DFT results

With r2SCAN, we obtain for Na2InAlSeS3 in P1, no. 1 (remark: doubtful) a harmonic mean of the directional hole effective masses of 0.778 mₑ.
With HSE12, we obtain for NaAlSnTeSe3 in P1, no. 1 (at 4 GPa) a theoretical VBM–CBM gap of 2.88 eV.
Calculations on Tl2ZrF6 in P-3m1, no. 164 with TASK yield a theoretical VBM–CBM gap of 7.10 eV.
Calculations on Pt2In2B in Immm with PBEsol yield a DOS near E_F (about ±0.2 eV) of 0.334 states/eV per atom.
With LDA, we obtain for LaGaAl in C2/m, no. 12 an E_form of -0.59 eV atom⁻¹.
With DD-PBE0, we obtain for MgZn2O3 in Pmn21 a theoretical VBM–CBM gap of 3.84 eV. Measurements on MgZn2O3 (alloy, P63mc) find a band gap of 3.99 eV (film, optical transmission).
With HSE12, we obtain for V8Au in I4/mmm, no. 139 (-1% (001) biaxial strain) an average volume per atom of 13.3 Å3/atom.
Calculations on MgZn4Se3Te2 in R3m, no. 160 with r2SCAN yield a theoretical E_g^dir of 1.138 eV.